First-principles data

Q: What does Stillinger-Weber (force field) give for ordered Cd₀.₅Zn₀.₅Se₀.₅Te₀.₅ (R3m) ((101̄0) in-plane biaxial strain of -1.2%) (remark: without LO-TO splitting)?
A: The highest Γ-point phonon frequency is 301 cm-1.

Task: estimate the DFT (LDA) result for LuYCl₆ (C2).
Answer: calculated minimum direct energy gap 4.521 eV

Task: estimate the WC result for IrRuNa₄O₆ (C2) (+1.5% uniaxial strain parallel to [100]).
Answer: largest atomic spin magnetic moment 1.167 Bohr magnetons

Task: estimate the MACE-MPA-0+D3(BJ) (machine-learned potential) result for Ti₂SrPbO₆ (Fm3̄m) (lattice parameters set to BaSrTi₂O₆ values).
Answer: softest optical mode frequency at q = 0 (negative if unstable) -156.5 cm-1

Q: What does DFT-PBEsol give for an atomically thin sheet of SnTiZrS₆ (lattice parameters set to ZrTiSnSe₆ values)?
A: The valence band maximum below the vacuum level is 6.60 eV.

Q: What does r²SCAN+D3(BJ) give for simple cubic tin?
A: The mean magnitude of the group velocity on the Fermi surface is 13.60 10⁵ m/s.

Task: estimate the SevenNet-0 (machine-learned potential) result for Pb2SnTiO6 (Amm2).
Answer: softest optical mode frequency at q = 0 (negative if unstable) 47.21 cm-1

Q: What does revPBE give for a sheet of HfVS2Se2?
A: The magnetization M is 0.18 μ_B/atom.

Q: What does DFT-PBE give for Fe₂Mo₄B (Fd3̄m)?
A: The largest atomic spin magnetic moment is 1.840 Bohr magnetons.

Q: What does PBEsol0 give for AgLiNb2O6 (R3) (on the lattice of NaLiNb2O6)?
A: The calculated minimum direct energy gap is 4.205 eV.

Task: estimate the DFT-PBE result for AlBP2 (R3m).
Answer: formation energy per atom -0.26 eV atom⁻¹

Q: What does DFT-PBE give for corundum-type In2O3 (R-3c) (remark: without LO-TO splitting)?
A: The highest Γ-point phonon frequency is 566 cm-1.
When it is measured, the highest zone-centre phonon is 590.3 cm⁻¹ (powder, room-temperature Raman scattering).

Task: estimate the DFT-PBE result for NbFeSb (F-43m) (+3% uniaxial strain along [001]).
Answer: calculated minimum direct energy gap 0.986 eV

Q: What does DFT-PBEsol give for CaZrAsBr (Pmmm)?
A: The calculated band-gap energy is 0.00 eV.

Q: What does DFT-PBE give for Ta2NbCN2 (Pm) (+1.5% uniaxial strain along [010])?
A: The calculated band-gap energy is 0.00 eV.

Task: estimate the PBE+D3 result for Zn₃Hg₂CdS₆ (Cm).
Answer: atomic volume 22.4 Å3/atom

Q: What does DFT-PBE give for L10 NiCu (P4/mmm) (+3% uniaxial strain parallel to [100]) (remark: doubtful)?
A: The electronic DOS in a window of about ±0.2 eV centered on the Fermi energy is 1.271 states/eV per atom.

Q: What does PW91 give for zinc-blende GaAs (F-43m) (-0.8% biaxial strain in the (001) plane)?
A: The energy difference ΔE with respect to the unstrained lattice is 1.008 meV atom⁻¹ and the avg. in-plane stress (+ = tension) is -0.871 GPa.

Q: What does DFT-PBEsol give for Au₆Cs₄S₅ (P31m) (at 1 GPa)?
A: The atomic volume is 30.1 Å3/atom.
Experimentally, Au6Cs4S5 (P31m) at ambient pressure has a volume of 32.04 Å³/atom (diffraction).

Task: estimate the MS2 result for ceria (CeO2) (Fm-3m) (+2% biaxial strain in the (111) plane) (remark: doubtful).
Answer: hole conductivity effective mass (directional harmonic mean) 1.416 mₑ

Task: estimate the DFT-PBEsol result for ordered Ga₁.₅Al₀.₅NP (Cm).
Answer: formation energy per atom -0.41 eV atom⁻¹

Q: What does DFT-PBE give for ordered Ta₀.₅Nb₀.₅P (P1)?
A: The atomic volume is 15.9 Å3/atom.

Q: What does MACE-MPA-0 (machine-learned potential) give for In5GaPAs5 (P3m1)?
A: The K_0 is 54 GPa.

Q: What does DFT (LDA) give for Ga₂InN₃ (I4̄m2) (ε = +2% along [001], all other strain components zero)?
A: The hole conductivity effective mass (directional harmonic mean) is 0.192 mₑ.